Computed values

monoclinic ZrTaVSi₆ (space group P2)
functional: DFT-r2SCAN
density of states N(E) averaged over approximately E_F ± 0.4 eV: 0.279 states/eV per atom
mixing enthalpy with respect to C222 ZrTa₂Si₆ and C222 ZrV₂Si₆: 7.748 meV per atom

tetragonal PrSbTe (space group P4/nmm)
functional: DFT-PBEsol
calculated band gap: 0.00 eV

bcc Ta(001) surface, 10.0 Å thick film
functional: DFT-PBE
surface energy γ: 2.50 J/m²
experimental value: Ta (bcc, Im-3m): mean surface energy = 2.9 J/m² (best value, extrapolated to 0 K)

hexagonal Pt₂Si(101̄0) surface, 22.5 Å thick film
functional: r2SCAN+rVV10
WF: 5.25 eV
experimental value: Pt2Si (I4/mmm): work function = 5.6 eV

orthorhombic SiCO₄(110) surface (space group C222₁), 9.0 Å thick film
functional: DFT-PBE
average nearest-neighbour interatomic distance: 1.389 Å
geometric slab thickness excluding atomic radii: 9.927 Å
shortest interatomic contact: 1.188 Å

PdRu (space group C2/m)
functional: MACE-MPA-0 (machine-learned potential)
V/N: 14.4 A^3/atom

triclinic ordered Cd₀.₅Hg₀.₅Se (space group P1)
functional: PBEsol0
calculated width of the largest electronic gap close to E_F: 1.114 eV
calculated energy separation between the highest filled and lowest empty states: 1.114 eV

α-AlF3 (space group R-3c)
functional: PET-MAD-S 1.6 (machine-learned potential)
elastic stiffness constant C44: 82.87 GPa
Poisson's ratio (Hill): -0.010
polycrystalline P-wave velocity: 6.339 km s⁻¹
transverse wave speed c_T in a polycrystalline solid: 4.505 km s⁻¹
Debye temperature Θ_D from the average sound velocity: 659.2 K

Cu2CoSnS4 (space group I-42m), Sb substituting for Co, 1 in 4
functional: r2SCAN+rVV10
remark: doubtful: the moment doesn't fit the electron count, so bands are partly filled on this k-mesh
total magnetic moment per cell: 2.667 μ_B
largest single-site spin moment (m_max): 2.254 μ_B

2H-WTe₂, 2D sheet, 3 ML
functional: rVV10
remark: doubtful
hole effective mass m_h* harmonically averaged over directions: 0.416 m_0

orthorhombic K₂PdBr₃Cl (space group Amm2)
functional: DFT (LDA)
remark: doubtful: it includes the strain energy of another functional's geometry
mixing enthalpy with respect to P4/mmm K₂PdBr₄ and P4/mmm K₂PdCl₄: 0.636 meV per atom

tetragonal Al₃PAs₂(100) surface (space group I4̄m2), 9.9 Å thick film
functional: DFT-r2SCAN
remark: doubtful: it includes the strain energy of another functional's geometry
surface energy γ: 0.93 J/m²

monoclinic In₅GaP₃As₃ (space group Cm)
functional: SCAN
calculated band gap: 0.42 eV

rhombohedral PdHfO₃(112̄0) surface (space group R3̄), 11.0 Å thick film
functional: DFT-PBE
remark: doubtful: the cells may differ in a second way, such as a distortion that only some of them made, so their differences needn't come from the stated change
VBM depth below vacuum: 5.81 eV

orthorhombic CdHg₂Te₃(010) surface (space group Imm2), 6.9 Å thick film
functional: DFT-PBEsol
VBM depth below vacuum: 5.11 eV

L12 MnNi₃
functional: DFT-PBEsol
V/N: 10.8 A^3/atom
experimental value: volume = 11.60 Å³/atom (diffraction)

orthorhombic ordered AgCl₀.₆Br₀.₄(100) surface (space group Immm), 3.9 Å thick film
functional: DFT (LDA)
VBM depth below vacuum: 6.51 eV

tetragonal Ni₂MnGa(100) surface (space group I4/mmm), 7.5 Å thick film
functional: DFT-r2SCAN
magnetic moment: 1.19 μ_B/atom

hexagonal Gd2O3 (space group P-3m1), (0001) surface, 5.8 Å film
functional: DFT-r2SCAN
electron affinity χ: 2.20 eV
experimental value: Gd2O3 (Ia-3): electron affinity = 2.5 eV

monoclinic BiSb₃SeTe₅ (space group Cm), 2D sheet, 3 ML
functional: r2SCAN+rVV10
calculated band gap: 0.29 eV

TaSSe (space group P21/m), sheet, 3 layers
functional: r2SCAN+D3(BJ)
density of states N(E) averaged over approximately E_F ± 0.2 eV: 0.457 states/eV per atom

α-MgH₂(001) surface (space group P4₂/mnm), 18.0 Å thick film
functional: DFT-r2SCAN
VBM depth below vacuum: 5.69 eV

trigonal TaWS₄ (space group P3̄m1), neutral tungsten-site vacancy (V_W), 36 atoms per supercell
functional: PBE+D3(BJ)
mean radial displacement of the defect's first coordination shell (positive outward): 0.024 Å
displacement d_max of the most displaced host atom: 0.320 Å

rock salt ScN(001) surface (space group Fm3̄m), 20.3 Å thick film
functional: PBE0
calculated band gap: 1.59 eV
experimental value: bulk ScN (Fm-3m): band gap = 0.9 eV

TaVO4 (space group Cmmm), (010) surface, 10.1 Å film
functional: DFT-PBE
WF: 4.86 eV

hexagonal TiMo₃N₄ (space group P6₃/mmc), neutral nitrogen-site vacancy (V_N) (next to 6 Mo), 32-atom supercell, elemental reference states
functional: PET-OMat-S (machine-learned potential)
E_form: 1.86 eV

PtPdSi2 (space group Pmn21), (100) surface, 3.6 Å film
functional: DFT-PBE
surface energy γ: 1.13 J/m²

HfTe2 (space group P-3m1), sheet, 1 layer
functional: PBE+D3(BJ)
cleavage energy E_cl: 0.51 J/m²

rhombohedral ordered Si₀.₅Ge₀.₅ (space group R3̄m), magnesium replacing germanium (Mg_Ge), 1/14 substitution
functional: DFT (LDA)
remark: doubtful: it includes the strain energy of another functional's geometry
substitutional energy: 1.86 eV

tetragonal CrS₂(110) surface (space group I4̄2d), 7.2 Å thick film
functional: DFT-PBE
remark: doubtful: the cells may differ in a second way, such as a distortion that only some of them made, so their differences needn't come from the stated change
calculated band gap: 0.00 eV

Ge3Si6C (space group Cm), (010) surface, 5.6 Å film
functional: DFT-PBE
remark: doubtful: it includes the strain energy of another functional's geometry
surface energy γ: 1.27 J/m²

cubic BaSrTiSnO₆ (space group F4̄3m)
functional: PBEsol+U
remark: doubtful
hole effective mass m_h* harmonically averaged over directions: 1.083 m_0